Simulation summary

formula	symmetry	method	cell volume per atom [Å^3/atom]	experiment
BaTiO3	Cmc2_1	DFT (r2SCAN)	13.3	BaTiO3 (R3m): volume = 12.84 Å³/atom (diffraction)
Ac2Si2O7	P2_1/c	DFT (r2SCAN)	14.1	-
Co3Ge2Si	P-6	DFT (r2SCAN)	13.1	-
LiBa3Ca4	R-3m	DFT (r2SCAN)	48.7	-
MnNi2	I4_1/amd	DFT (r2SCAN)	11.5	-
Sc4ZrN5	I4/m	DFT (r2SCAN)	11.5	-
MgCuSn	F-43m	DFT-PBEsol	19.4	volume = 20.09 Å³/atom (diffraction)
Ca4MgNi	F-43m	DFT (r2SCAN)	30.8	-
CuPtO2	Pmna	r2SCAN+U	11.8	-
Pd2Cu11Zn7	Pmmm	DFT (r2SCAN)	12.5	-
KZn2Bi2	I4/mmm	r2SCAN+rVV10	28.5	-
Li2TiOF4	Pnma	r2SCAN+rVV10	11.8	-
Ti3C2Cl	P-3m1	DFT-PBEsol	12.1	-
SnTaS2	P6_3/mmc	r2SCAN+rVV10	20.7	volume = 20.49 Å³/atom (diffraction)
InHf4S7	R-3m	DFT (r2SCAN)	22.5	-
Cs5SnBiP2	P21/c	r2SCAN+rVV10	40.7	-
LuW3C	P4/mmm	DFT (r2SCAN)	15.4	-
Sn2Sb2Se5	P-3m1	r2SCAN+rVV10	27.0	-
In4S3	Pnnm	r2SCAN+rVV10	25.3	-
SrWON2	Pca2_1	r2SCAN+rVV10	12.8	-
MnNi6Cu	Fm-3m	DFT (r2SCAN)	10.9	-
YBO3	R32	r2SCAN+rVV10	11.9	YBO3 (Cmcm): volume = 10.89 Å³/atom (diffraction)
CuAu2NbTe4	P-42m	DFT (r2SCAN)	29.3	-
RbMn4O8	P2/m	DFT (r2SCAN)	10.9	-